Simulation summary

PET-OMat-S (machine-learned potential) gives ordered Ba₀.₇₅Sr₀.₂₅Si₂ (R32) a second-order elastic constant C44 of 25.24 GPa, a ν_H of 0.286, an isotropic aggregate V_P of 4.646 km s⁻¹, a polycrystalline transverse sound velocity of 2.542 km s⁻¹ and an elastic Debye temperature θ_D of 287.4 K.
HSE06@PBE predicts that hexagonal CsMgCl₃ (-2.4% (0001) biaxial strain) has a calculated bandgap energy of 6.59 eV. As measured, unstrained CsMgCl3 (P63/mmc) has a band gap of 8.5 eV.
r²SCAN predicts that Sn₄C₃Ge (Amm2) has a cell volume per atom of 19.0 Å³/atom.
PET-MAD-S 1.6 (machine-learned potential) gives ordered Sc₀.₄In₀.₂Al₀.₄N (R-3m) a shear modulus (VRH average) of 151.9 GPa, a VRH Young's modulus of 370.9 GPa, a second-order elastic constant C11 of 439.7 GPa, a second-order elastic constant C12 of 130.3 GPa, a second-order elastic constant C13 of 89.29 GPa and a second-order elastic constant C33 of 491.9 GPa.
r²SCAN predicts that Ge3Si3N8 (Cc) (at 5 GPa) has a cell volume per atom of 11.1 Å³/atom.
MEAM (force field) gives Co₇Ni (Pmm2) (+0.75% (001) biaxial strain) a cell volume per atom of 11.1 Å³/atom.
MACE-MPA-0 (machine-learned potential) predicts that ordered ZnS₀.₆Se₀.₂Te₀.₂ (R3m) ((0001)-plane biaxial strain: -3.6%, cell clamped out of plane) has a strain energy per atom of 27.12 meV per atom and a mean in-plane stress σ_∥ (positive = tensile) of -5.852 GPa.
DFT-LDA gives SiNiGe (P6₃/mmc) an E_f of 0.37 eV atom⁻¹.
GGA-PBEsol gives PtNi3Si4 (Pm) (-0.5% biaxial strain in the (001) plane) an a-axis length of 5.167 Å, a b-axis lattice constant of 3.410 Å, a length of lattice vector c of 5.700 Å, a mass density of 7.994 g/cm^3, an average nearest-neighbor distance of 2.297 Å and a smallest first-neighbour distance of nickel of 2.235 Å.
PET-MAD-S 1.6+D3(BJ) (machine-learned potential) predicts that LiGaF₄ (R-3m) has a second-order elastic constant C11 of 122.4 GPa, a second-order elastic constant C12 of 105.4 GPa, a second-order elastic constant C13 of 58.65 GPa, a second-order elastic constant C33 of 107.3 GPa and a second-order elastic constant C44 of 50.78 GPa.
MS2 gives ZrTiSiGe (Pm) an electronic density of states near the Fermi level (within about 0.2 eV) of 0.498 states/eV per atom.
GGA-PBEsol predicts that Li₄GeO₄ (P-1) has a longest Ge–neighbour distance in the first coordination sphere of 1.788 Å.